[LDA] orthorhombic CuNi in Pmma: calculated bandgap energy = 0.00 eV
[HSEsol] Y2TiSiO7 in Cm: calculated E_g^dir = 6.240 eV
[PBE+U] monoclinic Zn2CoSb2O8 in C2/c: cell length a = 19.13 Å, lattice constant b = 5.935 Å, c-axis length = 5.360 Å, conventional-cell β = 90.00 degrees
[SevenNet-l3i5 (machine-learned potential)] monoclinic ordered In0.5GaAl0.5O3 in Cm: lowest ω_opt(Γ) (< 0 if imaginary) = 89.80 cm^-1
[GW (G0W0 from PBE)] GaYN2 in P3m1: calculated E_g^dir = 1.903 eV
[LDA] orthorhombic Hg4PbS5 in Imm2, (100) in-plane biaxial strain of +2%, no out-of-plane cell relaxation: electron effective mass = 0.41 m_0
[PBE] orthorhombic Fe9Cr3Y in Imm2: heat of formation = 0.00 eV per atom
[PBEsol] monoclinic ordered Hf0.5Zr0.5O2 in P21/m, ε_biax = -1.6% in the (001) plane: E_strain = 5.962 meV atom⁻¹, average in-plane stress (tensile positive) = -5.336 GPa
[HSE06@PBE] monoclinic SnPSe3 in P21/c: calculated E_g^dir = 2.090 eV; vs lab value: band gap = 1.73 eV (single crystal)
[r2SCAN] Mo2CrN3 in R32: mean density of states in a window of roughly ±0.4 eV centred on E_F = 0.602 states/eV per atom
[PET-MAD-S 1.6 (machine-learned potential)] Pd2In in P63/mmc: heat of formation = -0.55 eV per atom; vs lab value: Pd2In (Pnma): formation enthalpy = -181.2 kJ/mol (powder, 320 K, liquid-tin solution calorimetry)
[PET-OMat-S (machine-learned potential)] orthorhombic ordered In0.5Ga0.5P0.5Sb0.5 in Pmm2: cell volume per atom = 28.2 Å³ per atom
[r²SCAN+D3(BJ)] hexagonal ordered GaTe0.75Se0.25 in P-6m2: crystal density = 5.306 g/cc, mean NN distance = 2.521 Å, cell length a = 3.998 Å, c-axis length = 33.49 Å
[HSE03] monoclinic ordered Ge1.5Si1.5N4 in C2, +1.6% uniaxial deformation along [001]: calculated bandgap energy = 4.24 eV
[HSE06@PBE] Li2TaNbO6 in C2, +0.5% uniaxial strain along [010]: calculated bandgap energy = 5.77 eV
[PBEsol] monoclinic ordered Si1.5Ge0.5C in Cm: heat of formation = 0.19 eV per atom
[r2SCAN] orthorhombic Pt3GeSi in Cmcm, ε_biax = -3% in the (001) plane: cell length a = 3.168 Å, lattice constant b = 11.94 Å, c-axis length = 8.024 Å, crystal density = 15.02 g/cc, mean NN distance = 2.481 Å, distance from germanium to the closest atom in its first coordination shell = 2.513 Å
[PBE] trigonal ScGe2SbS5 in P3m1: directionally averaged hole effective mass (harmonic mean) = 1.249 m_0
[PBE] trigonal ordered Cs0.5Li1.5O in P-3m1 (remark: without LO-TO splitting): maximum zone-center phonon frequency (no LO-TO splitting) = 858 cm^-1
[PBEsol] trigonal W3Ti2NbN6 in P3m1: heat of formation = -1.00 eV per atom
[MACE-MPA-0 (machine-learned potential)] orthorhombic SiO2 in Cmcm: heat of formation = -2.97 eV per atom; vs lab value: SiO2 (cristobalite): formation enthalpy = -909.5 kJ/mol, or -3.142 eV/atom (298 K)
[PBE] In2CN in P4/mmm (remark: without LO-TO splitting): maximum zone-center phonon frequency (no LO-TO splitting) = 451 cm^-1
[PBE] GdInN2 in R-3m, +3% biaxial strain in the (0001) plane: ε_⊥ (normal to the (0001) plane) = -1.882 %
[r2SCAN] monoclinic Be5HgTe6 in Cm: heat of formation = -0.39 eV per atom